DFT results

V4AuC2Sb (No. 187)
functional: DFT-r2SCAN
magnetic moment per atom: 0.1 μ_B/atom

ErPtSi (No. 62)
functional: DFT-r2SCAN
plasma frequency ωp: 4.22 eV
root mean square (RMS) electron velocity on the Fermi surface: 5.66 ×10⁵ m/s
ρ0 × λ: 16.5 ×10⁻¹⁶ Ω m²
smallest principal plasma frequency: 3.49 eV
maximum plasma frequency: 5.19 eV
product of resistivity and electron mean free path along the most favourable axis: 10.5 ×10⁻¹⁶ Ω m²

SnMoF6 (No. 12)
functional: r2SCAN+U
average partial charge on tin by Bader partitioning: 1.75 e
average partial charge on molybdenum by Bader partitioning: 2.65 e
average partial charge on fluorine by Bader partitioning: -0.73 e

Rb3K4O4 (No. 38)
functional: DFT-r2SCAN
spontaneous magnetization: 0.046 T
degree of spin polarisation at the Fermi energy: -100 %

La4N2S3 (C2/m)
functional: r2SCAN+rVV10
C44: 35.6 GPa
C55: 17.9 GPa
C66: 51.7 GPa
C15: -22.6 GPa
C25: -14.9 GPa
C35: -13.4 GPa

Sr5Al5Sn (No. 187)
functional: DFT-r2SCAN
Al 3p electron count per atom (filled states): 2.6
band center ε_3p − EF of occupied Al states: -2.26 eV
Sn 5s electron count per atom (filled states): 1.7
band center ε_5s − EF of occupied Sn states: -6.67 eV
Sn 5p electron count per atom (filled states): 4.2
band center ε_5p − EF of occupied Sn states: -1.19 eV

Ba2Pt6InSi (No. 12)
functional: DFT-r2SCAN
reflectance at 450 nm: 52 %
reflectance at 550 nm: 52 %
reflectance at 633 nm: 51 %
reflectance at 650 nm: 51 %

FeF2 (Pbca)
functional: r2SCAN+U
Néel temperature TN: 31 K
molecular-field ordering temperature: 44 K
Curie–Weiss temperature: -69 K
magnon bandwidth W: 7.2 meV
highest magnon speed: 2.8 km/s
lowest magnon velocity: 1.4 km/s
experiment: FeF2 (P42/mnm): highest magnon energy = 9.79 meV (by inelastic neutron scattering); FeF2 (phase not stated): Curie-Weiss temperature = -117 K (body-centred tetragonal magnetic ion lattice); FeF2 (rutile, P42/mnm): Néel temperature = 78 K

Ag2SiTeS4 (P1)
functional: r2SCAN with spin–orbit coupling
valence-band spin splitting Δv: 50 meV
energy separation of the spin-split conduction bands: 250 meV

FrRbTe5 (No. 8)
functional: r2SCAN+rVV10
Bader volume averaged over Fr sites: 42.1 Å3
Bader volume averaged over Rb sites: 30.7 Å3
Bader volume averaged over Te sites: 42.9 Å3

MnIrGa (No. 62)
functional: DFT-r2SCAN
N_3d(EF) of Mn in states/(eV·Mn atom): 0.29
N_5d(EF) of Ir in states/(eV·Ir atom): 0.34
N_4s(EF) of Ga in states/(eV·Ga atom): 0.050
N_4p(EF) of Ga in states/(eV·Ga atom): 0.17

YTeBr (No. 59)
functional: r2SCAN+rVV10
effective mass of electrons along the crystallographic b axis: 0.79 m_0
conduction-band effective mass along a: 0.89 m_0
electron effective mass along the c axis: 1.5 m_0

BaAuAl (No. 129)
functional: DFT-r2SCAN
Bader volume averaged over Ba sites: 32.8 Å3
Bader volume averaged over Au sites: 40.8 Å3
Bader volume averaged over Al sites: 10.5 Å3

Sr2H3Br (P-3m1)
functional: DFT-HSE06
theoretical bandgap: 3.0 eV

Ca3Cu4Zn2 (C2/m)
functional: DFT-r2SCAN
Bader volume averaged over Ca sites: 14.3 Å3
Bader volume averaged over Cu sites: 22.7 Å3
Bader volume averaged over Zn sites: 21.6 Å3

MnIn2Ti2S6 (No. 12)
functional: DFT-r2SCAN
EFG Vzz (Mn): -1.67 ×10²¹ V/m²
quadrupole asymmetry parameter for manganese: 0.69
absolute value of the nuclear quadrupole coupling constant of manganese: 13.3 MHz
frequency of the uppermost Mn NQR line: 3.72 MHz
EFG Vzz (In): -3.88 ×10²¹ V/m²
quadrupole asymmetry parameter for indium: 0.32